Calculated properties

| formula | symmetry | system | theory | plasma frequency of the conduction electrons [eV] | experiment |
|---|---|---|---|---|---|
| orthorhombic GaPdMg | Pnma | - | r²SCAN, from the optical spectrum | 5.36 | - |
| monoclinic Ni2TiScSi2 | P21/m | - | r²SCAN, from the optical spectrum | 1.81 | - |
| tetragonal Os2LuSi2 | I4/mmm | - | r²SCAN, from the optical spectrum | 4.74 | - |
| monoclinic Cu2Ca3NaO6 | Cm | wavelength: 633, thickness: 10 | PBEsol, from the optical spectrum | 2.81 | - |
| trigonal Zr2NCl2 | P-3m1 | - | r²SCAN+rVV10, from the optical spectrum | 4.32 | - |
| CaZrPt | F-43m | wavelength: 633, thickness: 10 | PBEsol, from the optical spectrum | 4.10 | - |
| cubic Ti3ScN4 | Pm-3m | - | r²SCAN, from the optical spectrum | 6.79 | Ti0.75Sc0.25N (alloy, Fm-3m): plasma energy = 6.7 eV (film, spectroscopic ellipsometry) |
| orthorhombic ReNa2P2 | Ibam | - | r²SCAN+rVV10, from the optical spectrum | 2.36 | - |
| orthorhombic GaInLi | Pnma | - | r²SCAN, from the optical spectrum | 4.54 | - |
| trigonal Cu3Sc2LiP4 | P3m1 | - | r²SCAN+rVV10, from the optical spectrum | 4.02 | - |
| orthorhombic Al2ZnMg | Cmcm | wavelength: 532, thickness: 10 | PBEsol, from the optical spectrum | 6.95 | - |
| Nb4FeSi | P4/mcc | wavelength: 633, thickness: 200 | r²SCAN, from the optical spectrum | 2.00 | - |
| trigonal Al4GaNi3Si | P3m1 | - | r²SCAN, from the optical spectrum | 6.74 | - |
| orthorhombic ZrSBr | Pmmn | wavelength: 633, thickness: 10 | PBE, from the optical spectrum | 3.54 | - |
| rhombohedral Sc4NaSe5 | R-3m | - | r²SCAN+rVV10, from the optical spectrum | 3.54 | - |
| tetragonal SnCd2Lu | P4/mmm | - | r²SCAN+rVV10, from the optical spectrum | 5.79 | - |